First-principles data

[r²SCAN+U] trigonal Ba3CoTa2O9 (barium cobalt tantalate) (No. 164): magnetic moment = 0.00 μB per atom; vs experimental value: saturation moment per atom = 0.1033 μB (hexagonal (trigonal) triple perovskite, powder, 2.1 K, magnetisation isotherm)
[r²SCAN+U] orthorhombic LiMnF4·H2O (No. 62): rms displacement at 298 K (F, a) = 0.116 Å, rms displacement at 298 K (F, b) = 0.110 Å, rms displacement at 298 K (F, c) = 0.130 Å
[r2SCAN meta-GGA] AgCuS (Pnma): rms displacement along one axis at 0 K (Ag) = 0.057 Å, rms displacement along one axis at 0 K (Cu) = 0.056 Å, rms displacement along one axis at 0 K (S) = 0.054 Å
[r²SCAN + spin-orbit coupling] monoclinic CuGaOS (No. 14) (remark: The undoped crystal's own electrons and holes change the coefficient by 10 μV/K or more up to 10¹⁹ per cm³ at 600 K and up to 10²⁰ at 900 K, and the second set's often at heavier doping and lower temperature too. Those values, of which some even have their sign reversed, hang on the gap, and on giving electrons and holes the same relaxation time. r2SCAN usually makes a gap too narrow. HSE06 gives these bands a gap of 1.33 eV): undoped carriers of each sign (300 K) = 5.1e+15 per cm³, undoped carriers of each sign (600 K) = 9.8e+17 per cm³, undoped carriers of each sign (900 K) = 7e+18 per cm³
[r²SCAN + spin-orbit coupling] ZnPo (F-43m), holes (remark: The undoped crystal's own electrons and holes change the coefficient by 10 μV/K or more up to 10¹⁹ per cm³ at 300 K, up to 10¹⁹ at 600 K and up to 10²⁰ at 900 K, and the second set's often at heavier doping and lower temperature too. Those values, of which some even have their sign reversed, hang on the gap, and on giving electrons and holes the same relaxation time. r2SCAN can close a real gap. HSE06 gives these bands no gap): Seebeck coefficient at 600 K (doping 1e+18 per cm³) = -45 μV/K, Seebeck coefficient at 600 K (doping 1e+19 per cm³) = 74 μV/K, Seebeck coefficient at 600 K (doping 1e+20 per cm³) = 131 μV/K
[r²SCAN + spin-orbit coupling] monoclinic ordered Bi2Te1.5Se1.5 (No. 8), hole transport (remark: The undoped crystal's own electrons and holes change the coefficient by 10 μV/K or more up to 10¹⁸ per cm³ at 300 K, up to 10¹⁹ at 600 K and up to 10²⁰ at 900 K, and the second set's often at heavier doping and lower temperature too. Those values, of which some even have their sign reversed, hang on the gap, and on giving electrons and holes the same relaxation time. r2SCAN usually makes a gap too narrow. HSE06 gives these bands a gap of 0.21 eV): highest power factor over relaxation time (300 K) = 17 ×10¹⁰ W/(m K² s), highest power factor over relaxation time (600 K) = 31 ×10¹⁰ W/(m K² s), highest power factor over relaxation time (900 K) = 40 ×10¹⁰ W/(m K² s)
[r²SCAN + spin-orbit coupling] monoclinic Mg2TaN3 (No. 12): undoped conductivity over relaxation time (best conducting, 900 K) = 0.00068 ×10¹⁸ per Ω m s, undoped conductivity over relaxation time (second, 900 K) = 0.00067 ×10¹⁸ per Ω m s, undoped conductivity over relaxation time (third, 900 K) = 0.00034 ×10¹⁸ per Ω m s
[HSE06 + spin-orbit coupling] rhombohedral Ca3La4O9 (No. 146), free carriers (electrons): Seebeck coefficient at 900 K (doping 1e+18 per cm³) = -554 μV/K, Seebeck coefficient at 900 K (doping 1e+19 per cm³) = -357 μV/K, Seebeck coefficient at 900 K (doping 1e+20 per cm³) = -172 μV/K, Seebeck coefficient at 900 K (doping 1e+21 per cm³) = -40 μV/K
[r2SCAN meta-GGA] triclinic Pb3P4O13 (No. 2), evaluated at temperature T = 300 K: lattice thermal conductivity = 0.83 W/(m K), isotopically pure lattice thermal conductivity = 0.83 W/(m K), lattice thermal conductivity in 100 nm grains = 0.78 W/(m K), lattice thermal diffusivity = 0.41 mm²/s, isochoric heat capacity = 2.03 MJ/(m³ K), heat capacity weighted anharmonic linewidth percent of frequency = 5.7
[r²SCAN and HSE06] cubic Ba2MgIrO6 (No. 225): electronic permittivity = 5.18, ionic permittivity = 12.7, refractive index = 2.28, birefringence = 0.000, reflectance below the gap = 0.152, electronic polarisability = 18.3 Å³ per formula unit
[r2SCAN meta-GGA] tetragonal MgAl2GeN4 (No. 121): rms displacement along one axis at 0 K (Mg) = 0.047 Å, rms displacement along one axis at 0 K (Al) = 0.042 Å, rms displacement along one axis at 0 K (Ge) = 0.032 Å, rms displacement along one axis at 0 K (N) = 0.049 Å
[HSE06 + spin-orbit coupling] γ-germanium selenide (No. 186), hole transport: highest power factor over relaxation time (300 K) = 4.4 ×10¹⁰ W/(m K² s), highest power factor over relaxation time (600 K) = 11 ×10¹⁰ W/(m K² s), highest power factor over relaxation time (900 K) = 18 ×10¹⁰ W/(m K² s)